| formula | symmetry | case | method | remark | result | expt. |
|---|---|---|---|---|---|---|
| L21 NbCo<sub>2</sub>Al | - | [001]–[110] shear strain: +1.5% | r2SCAN+rVV10 | - | density of states within about 0.2 eV of the Fermi level 0.210 states/eV per atom; mean Fermi velocity 4.537 10⁵ m/s; spin polarisation near the Fermi level 99.97 %; largest spin moment on one atom 1.183 μB; energy relative to the unstrained cell 1.252 meV/atom; shear stress 2.063 GPa | unstrained NbCo2Al (Fm-3m): ordered moment 0.67 μB (for Co) |
| tetragonal ZnAgIn intermetallic | P4/nmm | - | WC | - | density of states within about 0.2 eV of the Fermi level 0.262 states/eV per atom | - |
| tetragonal La<sub>2</sub>Rh<sub>4</sub>FeNiB<sub>2</sub> | I4/mmm | - | v2-sregTM | - | density of states within about 0.2 eV of the Fermi level 0.544 states/eV per atom; spin polarisation near the Fermi level -83.17 %; largest spin moment on one atom 2.019 μB | - |
| orthorhombic W<sub>5</sub>Ru<sub>3</sub> intermetallic | Cmmm | - | WC | - | density of states within about 0.2 eV of the Fermi level 0.604 states/eV per atom | - |
| rhombohedral La<sub>2</sub>GaNiO<sub>6</sub> (lanthanum gallium nickel oxide) | R-3 | - | HSE06 | doubtful: the run may have ended in a false, metastable or unconverged electronic or spin state | density of states within about 0.2 eV of the Fermi level 0.138 states/eV per atom; spin polarisation near the Fermi level 100 % | - |
| orthorhombic Hf<sub>2</sub>TiCN<sub>2</sub> | Imm2 | - | rMS-RPBEl | - | density of states within about 0.2 eV of the Fermi level 0.301 states/eV per atom | - |
| rhombohedral Ti<sub>2</sub>AlC (titanium aluminum carbide) | R-3m | - | OFR2 | - | density of states within about 0.2 eV of the Fermi level 0.357 states/eV per atom; mean Fermi velocity 4.020 10⁵ m/s | - |
| AgCu6Ge | P-6m2 | - | r2SCAN-L | - | density of states within about 0.2 eV of the Fermi level 0.294 states/eV per atom | - |
| monoclinic TiMoSi<sub>2</sub> (titanium molybdenum silicide) | C2/m | with the lattice vectors of TiNbSi<sub>2</sub> | MS-B86bl | - | density of states within about 0.2 eV of the Fermi level 0.662 states/eV per atom; mean Fermi velocity 4.613 10⁵ m/s | - |
| Mg3RhGa2 | Immm | +2% uniaxial strain along [100], other dimensions held | PBEsol | - | density of states within about 0.2 eV of the Fermi level 0.463 states/eV per atom; energy relative to the unstrained cell 1.873 meV/atom; uniaxial stress, positive in tension 1.693 GPa | - |
| hexagonal Cs<sub>3</sub>AgTe (cesium silver telluride) | P6<sub>3</sub>/m | - | r2SCAN | doubtful | density of states within about 0.2 eV of the Fermi level 0.330 states/eV per atom | - |
| orthorhombic La<sub>2</sub>CuAu intermetallic | Amm2 | - | vdW-DF-C09 | - | density of states within about 0.2 eV of the Fermi level 0.846 states/eV per atom; mean Fermi velocity 3.197 10⁵ m/s | - |
| tetragonal CaSn<sub>2</sub>Bi intermetallic | P4/mmm | - | HSE06 | - | density of states within about 0.2 eV of the Fermi level 0.484 states/eV per atom | - |
| cubic Zr<sub>3</sub>As (zirconium arsenide) | Pm-3n | - | HSE06 | - | density of states within about 0.2 eV of the Fermi level 1.040 states/eV per atom; shear modulus (Hill average) 34.58 GPa; Young's modulus (Hill average) 93.86 GPa; elastic constant C11 209.8 GPa; elastic constant C12 59.13 GPa; elastic constant C44 19.29 GPa | - |
| tetragonal Y<sub>3</sub>Zn<sub>2</sub>In intermetallic | P4/mmm | - | rev-vdW-DF2 | - | density of states within about 0.2 eV of the Fermi level 0.893 states/eV per atom | - |
| orthorhombic Sn<sub>4</sub>GePb<sub>3</sub> | Pmm2 | - | LDA | - | density of states within about 0.2 eV of the Fermi level 0.226 states/eV per atom | - |
| trigonal HgSbP | P3m1 | - | rVV10 | - | density of states within about 0.2 eV of the Fermi level 0.185 states/eV per atom; mean Fermi velocity 5.323 10⁵ m/s | - |
| hexagonal nickel monosulfide | - | - | r2SCAN+SOC | - | density of states within about 0.2 eV of the Fermi level 0.601 states/eV per atom | - |
| Sn2PbSi5 | P-42m | - | TM | - | density of states within about 0.2 eV of the Fermi level 0.020 states/eV per atom | - |
| Hf2Zr3Rh | R-3m | - | OFR2 | - | density of states within about 0.2 eV of the Fermi level 1.160 states/eV per atom | - |
| rhombohedral Rh<sub>2</sub>Cu<sub>3</sub> intermetallic | R-3m | with the lattice vectors of Au<sub>2</sub>Cu<sub>3</sub> | LDA (VWN) | - | density of states within about 0.2 eV of the Fermi level 1.273 states/eV per atom; spin polarisation near the Fermi level -43.44 %; largest spin moment on one atom 0.737 μB | - |
| rhombohedral LaTiN<sub>2</sub> (lanthanum titanium nitride) | R-3m | - | r2SCAN+SOC | - | density of states within about 0.2 eV of the Fermi level 0.298 states/eV per atom; mean Fermi velocity 6.333 10⁵ m/s | - |
| cubic MgRhSb (magnesium rhodium antimonide) | F-43m | - | HISS | - | density of states within about 0.2 eV of the Fermi level 0.436 states/eV per atom; mean Fermi velocity 9.643 10⁵ m/s | - |
| orthorhombic TiHfNi intermetallic | Fmmm | with the lattice vectors of TiTaNi | r2SCAN | - | density of states within about 0.2 eV of the Fermi level 0.937 states/eV per atom; Drude plasma energy (mean over directions) 2.541 eV; resistivity times mean free path, ρλ (mean over directions) 19.01 10⁻¹⁶ Ω m² | - |